Calculated properties

## DyAlO3 in P6_3/mmc
r²SCAN results
remark: 4f moments left out
net magnetization: 0.0 μ_B/atom

## CrVO4-type InPO4 in Cmcm
r²SCAN results
bulk modulus K: 101 GPa
experimental value: bulk modulus 97 GPa (powder, synchrotron XRD in a diamond anvil cell)

## Sc2O2S in P6_3/mmc
r²SCAN results
ΔEf: -3.3 eV atom⁻¹
experimental value: formation enthalpy -1828 kJ/mol (hexagonal, 298 K)

## Y4N3Br in P3m1
r2SCAN+rVV10 results
spin polarization of the current (negative for minority spin): 26 %
root mean square Fermi velocity: 4.32 10⁵ m/s
smallest principal plasma frequency: 1.77 eV
ρ0λ: 30.9 10⁻¹⁶ Ω m²
product of bulk resistivity and mean free path along the most favourable axis: 24.0 10⁻¹⁶ Ω m²
resistivity–mean free path product along the least favorable axis: 72.7 10⁻¹⁶ Ω m²

## Au3TaTe4 in P-43m, temperature: 300, bands: hse06, carriers: holes, doping: 19
phonons at Γ and the response to a field (r2SCAN+rVV10) results
total (electronic + ionic) dielectric constant passed to AMSET: 10.5
effective polar-mode energy Epo: 9 meV

## Ga3SiO6 in R-3
r²SCAN results
visible light transmittance of a film 10 nm thick: 96 %
−ε1/ε2 at 633 nm: 0.95
R at 633 nm: 41 %
polarised reflectance contrast ΔR at 633 nm: 61 points
average interband ε2 from 800 to 2500 nm: 11.0
average C_abs/V of a small sphere in water (λ = 700–1350 nm): 26.8 μm² per μm³

## ZnGeN2 in Pmc2_1, temperature: 300, grain: 20, mass of: Ge, mass: 118.7
Boltzmann equation in r2SCAN, with Ge's mass set to 118.7 results
orientationally averaged lattice thermal conductivity κ_lat with boundary scattering in 20 nm grains and the mass of one element changed (r²SCAN-BTE, T = 300 K): 10.72 W/m-K

## scheelite-type NaIO4 in I41/a
r2SCAN+rVV10 results
calculated band-gap energy: 2.6 eV